Relaxed structures from a DFT study of Zn on Si's site in ZrSiO4 (I41/amd)

They can include metastable forms and reference structures, such as a clean host or a free molecule. Learned potentials proposed many of the starting structures, and made any amorphous part.

A periodic cell (O64Si15ZnZr16, net moment 2 μB), relaxed in HSE06 with forces of up to 0.27 eV/Å left:
96
Lattice="6.6226 -6.6226 5.988 6.6226 6.6226 5.988 -6.6226 -6.6226 5.988" pbc="T T T"
O -1.22 -1.619 2.663
O 1.221 -1.619 2.663
Si 0 -1.628 3.725
Zr 3.419 1.655 3.789
O 3.308 -2.855 4.16
O 3.302 -0.42 4.173
O 0 -2.84 4.812
O 0 -0.384 4.784
Zr 0 -4.967 5.233
Si 3.303 -1.646 5.238
O -4.504 -4.968 5.641
O 4.505 -4.968 5.64
O -2.087 -4.968 5.682
O 2.088 -4.968 5.682
O 2.108 1.655 5.749
O 4.543 1.655 5.686
O 2.085 -1.641 6.307
O 4.514 -1.63 6.31
Si -3.321 -4.968 6.746
Si 3.321 -4.967 6.746
Zr 0 -1.675 6.732
Zr 6.623 -1.684 6.676
Zr 6.623 4.994 6.676
Si 3.334 1.655 6.783
O 6.623 -6.281 6.919
O 6.623 -3.654 6.92
O 0 -6.179 7.138
O 0 -3.756 7.138
O 6.623 0.442 7.173
O 6.623 2.868 7.173
O -3.334 -6.178 7.829
O 3.334 -6.177 7.829
O -3.334 -3.758 7.829
O 3.335 -3.758 7.829
O 3.349 0.437 7.848
O 3.349 2.874 7.847
Zr -3.324 -8.275 8.227
Zr 3.325 -8.275 8.228
Si 0 -4.967 8.211
Zn 6.624 -4.968 8.167
Zr 3.325 -1.66 8.227
Si 6.623 1.655 8.245
O -1.221 -8.213 8.622
O 1.222 -8.213 8.622
O -1.221 -1.722 8.622
O 1.222 -1.722 8.622
O 5.402 -1.694 8.651
O 7.843 -1.694 8.652
O -1.202 -4.967 9.296
O 1.203 -4.967 9.295
O 5.415 1.655 9.335
O 7.831 1.655 9.335
O 5.34 -4.968 9.504
O 7.906 -4.968 9.505
Si 0 -8.23 9.69
Si 0 -1.705 9.69
Si 6.623 -1.684 9.713
Zr 3.204 -4.967 9.778
Zr 3.316 1.656 9.76
Zr 9.929 1.656 9.76
O 3.316 -9.478 10.148
O 3.316 -0.457 10.148
O 9.93 -0.457 10.148
O 3.321 -7.042 10.161
O 3.321 -2.892 10.161
O 9.925 -2.892 10.161
O 0 -9.47 10.7
O 0 -0.465 10.699
O 0 -7.03 10.787
O 0 -2.905 10.788
O 6.623 -2.928 10.772
O 6.623 -0.472 10.8
Zr 0 -11.59 11.219
Si 3.321 -8.268 11.226
Si 3.321 -1.666 11.226
Si 9.925 -1.666 11.226
Zr 0.001 -4.968 11.266
Zr 6.623 -4.967 11.366
O 2.08 -4.968 11.674
O 4.515 -4.968 11.737
O 2.11 -8.252 12.298
O 4.539 -8.264 12.295
O 2.11 -1.682 12.298
O 4.538 -1.671 12.295
O 8.707 -1.671 12.295
O 11.136 -1.682 12.298
Zr 6.623 -1.638 12.721
Si 3.289 -4.968 12.771
O 6.623 -6.198 13.186
O 6.623 -3.737 13.186
O 3.274 -6.186 13.836
O 3.274 -3.749 13.835
Zr 3.299 -8.283 14.215
Si 6.623 -4.967 14.251
O 5.393 -4.967 15.295
O 7.853 -4.967 15.295

A periodic cell (O64Si15ZnZr16, charge -1, net moment 1 μB), relaxed in HSE06 with forces of up to 0.18 eV/Å left:
96
Lattice="6.6226 -6.6226 5.988 6.6226 6.6226 5.988 -6.6226 -6.6226 5.988" pbc="T T T"
O -1.218 -1.621 2.665
O 1.22 -1.622 2.664
Si 0.001 -1.646 3.73
Zr 3.268 1.66 3.805
O 3.313 -2.87 4.169
O 3.345 -0.445 4.171
O 0.001 -2.879 4.796
O 0.001 -0.463 4.839
Zr 0.001 -4.973 5.249
Si 3.322 -1.656 5.239
O -2.107 -4.97 5.674
O 2.11 -4.97 5.674
O -4.54 -4.918 5.66
O 4.543 -4.917 5.663
O 4.555 1.658 5.688
O 2.117 1.662 5.778
O 2.111 -1.651 6.311
O 4.543 -1.658 6.311
Si -3.331 -4.959 6.749
Zr 0.001 -1.665 6.701
Zr 6.623 -1.56 6.691
Zr 6.623 4.989 6.665
Si 3.333 -4.959 6.751
Si 3.357 1.659 6.785
O 6.624 -6.29 6.858
O 6.626 -3.68 7.04
O 0.002 -6.186 7.147
O 0.001 -3.766 7.131
O 6.624 0.46 7.174
O 6.624 2.881 7.167
O -3.347 -6.184 7.807
O 3.348 -6.185 7.807
O -3.343 -3.739 7.812
O 3.343 -3.739 7.813
O 3.373 0.434 7.848
O 3.365 2.878 7.855
Zr -3.322 -8.259 8.237
Zr 3.324 -8.26 8.235
Si 0.001 -4.971 8.23
Zr 3.319 -1.668 8.238
Si 6.624 1.683 8.245
Zn 6.622 -5.157 8.277
O -1.218 -8.259 8.638
O 1.22 -8.26 8.639
O -1.222 -1.724 8.6
O 1.224 -1.723 8.6
O 5.412 -1.667 8.643
O 7.836 -1.665 8.644
O -1.215 -4.964 9.296
O 1.217 -4.964 9.297
O 5.413 1.664 9.328
O 7.834 1.663 9.328
O 5.307 -4.958 9.547
O 7.939 -4.959 9.546
Si 0.001 -8.275 9.708
Si 0.001 -1.714 9.656
Si 6.624 -1.665 9.723
Zr 3.32 1.664 9.746
Zr 9.929 1.664 9.748
Zr 3.356 -4.962 9.791
O 3.313 -9.493 10.157
O 3.279 -7.068 10.159
O 3.303 -2.854 10.154
O 9.943 -2.854 10.154
O 3.3 -0.43 10.163
O 9.948 -0.429 10.164
O 0.001 -0.465 10.645
O 0 -9.487 10.763
O 0.001 -7.048 10.789
O 0.001 -2.891 10.773
O 6.624 -2.844 10.833
O 6.623 -0.432 10.787
Zr 0 -11.661 11.164
Si 3.302 -8.279 11.227
Zr 6.623 -4.961 11.224
Zr -0.001 -4.95 11.203
Si 3.314 -1.649 11.231
Si 9.933 -1.649 11.231
O 2.07 -4.964 11.675
O 4.506 -4.961 11.766
O 2.082 -8.281 12.299
O 4.513 -8.273 12.3
O 2.101 -1.678 12.297
O 11.146 -1.678 12.296
O 4.527 -1.648 12.307
O 8.72 -1.647 12.307
Zr 6.624 -1.656 12.716
Si 3.267 -4.964 12.774
O 6.624 -6.206 13.154
O 6.624 -3.743 13.159
O 3.25 -6.189 13.837
O 3.258 -3.745 13.843
Zr 3.306 -8.291 14.228
Si 6.624 -4.977 14.205
O 5.396 -4.977 15.27
O 7.851 -4.976 15.27

A periodic cell (O64Si15ZnZr16, net moment 2 μB), relaxed in DD-RSH-CAM with forces of up to 0.19 eV/Å left:
96
Lattice="6.6226 -6.6226 5.988 6.6226 6.6226 5.988 -6.6226 -6.6226 5.988" pbc="T T T"
O -1.202 -1.642 2.65
O 1.203 -1.641 2.65
Si 0 -1.654 3.732
Zr 3.278 1.654 3.821
O 3.326 -2.878 4.176
O 3.338 -0.465 4.17
O 0 -2.878 4.797
O 0 -0.477 4.836
Si 3.324 -1.667 5.242
Zr -0.001 -4.967 5.252
O -4.589 -4.969 5.702
O -2.145 -4.968 5.666
O 2.142 -4.968 5.668
O 4.584 -4.969 5.696
O 4.562 1.655 5.689
O 2.136 1.655 5.786
O 2.123 -1.662 6.32
O 4.545 -1.661 6.304
Zr 0 -1.66 6.706
Zr 6.623 -1.525 6.683
Zr 6.623 4.839 6.686
Si -3.347 -4.968 6.757
Si 3.346 -4.968 6.756
Si 3.369 1.655 6.786
O 6.619 -3.67 6.943
O 6.62 -6.258 6.953
O 0 -6.168 7.13
O 0 -3.767 7.131
O 6.623 0.462 7.174
O 6.623 2.851 7.174
O -3.355 -6.185 7.813
O 3.357 -6.185 7.813
O -3.359 -3.752 7.814
O 3.359 -3.751 7.813
O 3.385 0.441 7.853
O 3.384 2.869 7.853
Zr -3.315 -8.265 8.241
Zr 3.315 -8.265 8.242
Si 0.001 -4.968 8.221
Zr 3.315 -1.67 8.241
Zn 6.629 -4.948 8.318
Si 6.623 1.657 8.259
O -1.212 -8.241 8.616
O 1.212 -8.24 8.615
O -1.211 -1.692 8.618
O 1.212 -1.693 8.617
O 5.42 -1.671 8.637
O 7.825 -1.672 8.638
O -1.202 -4.966 9.294
O 1.205 -4.966 9.293
O 5.42 1.656 9.331
O 7.826 1.656 9.331
O 5.305 -4.971 9.568
O 7.945 -4.973 9.572
Si 0.001 -8.256 9.676
Si 0.001 -1.678 9.679
Si 6.623 -1.659 9.72
Zr 3.334 1.655 9.734
Zr 9.912 1.655 9.732
Zr 3.35 -4.969 9.807
O 3.295 -9.501 10.164
O 3.287 -7.087 10.157
O 3.287 -2.849 10.157
O 9.96 -2.849 10.158
O 3.296 -0.435 10.164
O 9.948 -0.435 10.163
O 0.001 -9.475 10.707
O 0.001 -0.46 10.712
O 0 -7.052 10.774
O 0 -2.881 10.775
O 6.623 -2.838 10.821
O 6.623 -0.435 10.785
Zr -0.001 -11.59 11.064
Si 3.299 -8.289 11.23
Zr 0.002 -4.966 11.177
Zr 6.622 -4.97 11.24
Si 3.299 -1.647 11.23
Si 9.947 -1.647 11.23
O 2.062 -4.968 11.677
O 4.487 -4.968 11.772
O 2.078 -8.283 12.292
O 4.501 -8.285 12.308
O 2.079 -1.651 12.293
O 4.501 -1.651 12.306
O 8.745 -1.652 12.307
O 11.167 -1.65 12.292
Zr 6.622 -1.653 12.694
Si 3.255 -4.968 12.775
O 6.623 -6.191 13.144
O 6.623 -3.745 13.144
O 3.24 -6.182 13.841
O 3.241 -3.753 13.841
Zr 3.308 -8.293 14.228
Si 6.623 -4.968 14.183
O 5.404 -4.968 15.253
O 7.843 -4.968 15.253

A periodic cell (O64Si15ZnZr16, charge -1, net moment 1 μB), relaxed in DD-RSH-CAM with forces of up to 0.32 eV/Å left:
96
Lattice="6.6226 -6.6226 5.988 6.6226 6.6226 5.988 -6.6226 -6.6226 5.988" pbc="T T T"
O -1.21 -1.62 2.666
O 1.213 -1.625 2.664
Si 0.002 -1.653 3.731
Zr 3.258 1.66 3.812
O 3.314 -2.864 4.17
O 3.343 -0.453 4.171
O 0.001 -2.877 4.796
O 0.003 -0.479 4.841
Si 3.326 -1.657 5.239
Zr 0.001 -4.973 5.252
O -2.116 -4.97 5.673
O 2.124 -4.969 5.672
O -4.534 -4.918 5.658
O 4.547 -4.914 5.671
O 4.552 1.66 5.691
O 2.129 1.662 5.782
O 2.123 -1.654 6.312
O 4.54 -1.658 6.309
Si -3.332 -4.96 6.748
Zr 0.001 -1.667 6.699
Zr 6.624 -1.54 6.677
Zr 6.622 4.988 6.662
O 6.641 -6.294 6.84
Si 3.337 -4.959 6.752
Si 3.36 1.659 6.787
O 6.645 -3.678 7.041
O 0.003 -6.179 7.143
O 0.002 -3.773 7.13
O 6.626 0.471 7.172
O 6.625 2.877 7.167
O -3.348 -6.177 7.804
O 3.351 -6.18 7.803
O -3.349 -3.746 7.809
O 3.349 -3.746 7.814
O 3.373 0.442 7.851
O 3.365 2.87 7.858
Zr -3.319 -8.258 8.237
Zr 3.323 -8.258 8.235
Si 0.001 -4.971 8.227
Zr 3.322 -1.67 8.24
Si 6.623 1.686 8.244
Zn 6.6 -5.188 8.29
O -1.211 -8.253 8.632
O 1.212 -8.258 8.635
O -1.214 -1.721 8.596
O 1.217 -1.72 8.597
O 5.421 -1.663 8.639
O 7.832 -1.658 8.643
O -1.209 -4.962 9.292
O 1.203 -4.962 9.299
O 5.422 1.664 9.326
O 7.825 1.664 9.329
O 5.301 -4.981 9.582
O 7.935 -4.981 9.56
Si -0.001 -8.269 9.701
Si 0 -1.713 9.651
Si 6.625 -1.663 9.719
Zr 3.325 1.666 9.745
Zr 3.364 -4.963 9.809
Zr 9.926 1.665 9.751
O 3.313 -9.487 10.156
O 3.278 -7.078 10.161
O 3.305 -2.844 10.156
O 9.942 -2.846 10.152
O 3.3 -0.434 10.163
O 9.951 -0.434 10.168
O 0.001 -0.472 10.639
O -0.006 -9.473 10.752
O 0.001 -7.048 10.783
O 0.001 -2.88 10.769
O 6.623 -2.836 10.827
O 6.623 -0.438 10.784
Zr 0.007 -11.669 11.148
Si 3.3 -8.282 11.226
Zr 6.617 -4.962 11.224
Zr -0.002 -4.939 11.194
Si 3.314 -1.646 11.231
Si 9.935 -1.649 11.231
O 2.068 -4.963 11.685
O 4.491 -4.956 11.788
O 2.085 -8.28 12.296
O 4.502 -8.275 12.3
O 2.107 -1.676 12.295
O 11.142 -1.676 12.296
O 4.518 -1.647 12.306
O 8.729 -1.648 12.305
Zr 6.624 -1.656 12.71
Si 3.256 -4.962 12.784
O 6.621 -6.197 13.153
O 6.621 -3.748 13.159
O 3.243 -6.182 13.845
O 3.25 -3.751 13.853
Zr 3.306 -8.292 14.23
Si 6.622 -4.975 14.202
O 5.402 -4.979 15.268
O 7.842 -4.978 15.267
